According to HSE06 hybrid DFT, In3Te (Pnma) has a mean density of states in a window of roughly ±0.4 eV centred on E_F of 0.316 states/eV per atom.

At the HISS level, Nb substituting for Te (3-fold site) in Ga2Te5 (I4/m) (1 in 20) shows a theoretical largest energy gap near the Fermi level of 0.896 eV, a theoretical energy gap between occupied and unoccupied states of 0.896 eV, a total spin moment m_s of the cell of 1 μB and a largest atomic spin magnetic moment of 0.782 μB. In experiments on Ga2Te5 (I4/m), the smallest direct gap is 1.36 eV (film, optical absorption corrected for scattering).

At the r2SCAN meta-GGA level, Ba2Zn3HgAl2Ge2 (C2) shows a cell volume per atom of 22.6 A^3/atom.

At the SCAN level, CaMgP2Se6 (R3) (remark: doubtful: it includes the strain energy of another functional's geometry) shows an E_f of -0.85 eV atom⁻¹.

At the r2SCAN meta-GGA level, a neutral Ga vacancy (site 1 of 6) in Ga6P3AsSb2 (P3m1) (36-atom cell, from the pure elements) (remark: doubtful) shows a defect formation enthalpy ΔH_f of 2.48 eV.

According to r2SCAN+SOC, Mg4Pt5Al(101) surface (P4/mmm) (8.6 Å thin film) has a mean density of states in a window of roughly ±0.2 eV centred on E_F of 0.292 states/eV per atom.

At the r2SCAN meta-GGA level, H on the O site (HO) (next to 2 Mg and 4 Zn) in Mg2ZnO3 (I4/mmm) (substitution level 1/15) shows a lattice constant a of 2.988 Å, a cell parameter along the c axis of 12.87 Å, a doped-site bond distance d_avg, averaged over the 6 nearest neighbours of 2.150 Å and a volumetric strain based on volume per atom of 1.520 %.

According to r2SCAN meta-GGA, a (110) slab of Mg2ZrTi (around 8 angstroms thick, outermost magnesium swapped out for silver) has a spin polarization P close to the Fermi level of 15.40 % and a largest atomic spin magnetic moment of 0.996 μB.

At the r2SCAN meta-GGA level, MgHf2Ni2(100) surface (P4/mbm) (7.2 Å thin film) shows an avg. NN distance r_NN of 2.563 Å, a vertical distance between the film's topmost and bottommost nuclei of 5.698 Å and a smallest interatomic separation of 2.512 Å.

According to HSE06+D3, a 2D slab of CaSb2F12 (P-1) (2 ML) has a cleaving energy of 0.16 J m-2.

According to rSCAN, SrAg2Te2(100) surface (I4/mmm) (8.4 Å thin film) has an E_vac − E_VBM of 4.25 eV.

According to SCAN+rVV10, Ti3InN(100) surface (C2/m) (17.7 Å thin film) (remark: doubtful: it includes the strain energy of another functional's geometry) has a specific surface energy of 1.87 J m-2.

At the PET-OMat-S (machine-learned potential) level, Au12In3Sb (Fmm2) shows a cell volume per atom of 19.1 A^3/atom.

According to DFT (PBEsol), Nb2Au3 (I4/mmm) has a lattice constant a of 2.872 Å, a cell parameter along the c axis of 20.58 Å, a crystallographic density D_x of 15.20 g/cc, an avg. NN distance r_NN of 2.854 Å and a smallest interatomic separation of 2.850 Å.

At the DFT (PBEsol) level, Y2Au2Pb (P42/mnm) shows an elastic modulus C44 of 41.05 GPa, a ν_VRH of 0.319, a polycrystalline longitudinal sound velocity of 3.435 km s⁻¹, a v_t (polycrystal) of 1.771 km s⁻¹ and a Debye temperature (elastic) of 207.1 K.

According to r2SCAN+rVV10, Pb on the Ag site (PbAg) in Rb2AgBr3 (Pnma) (substitution level 1/8) (remark: doubtful: it includes the strain energy of another functional's geometry) has a ΔE_sub of 1.06 eV.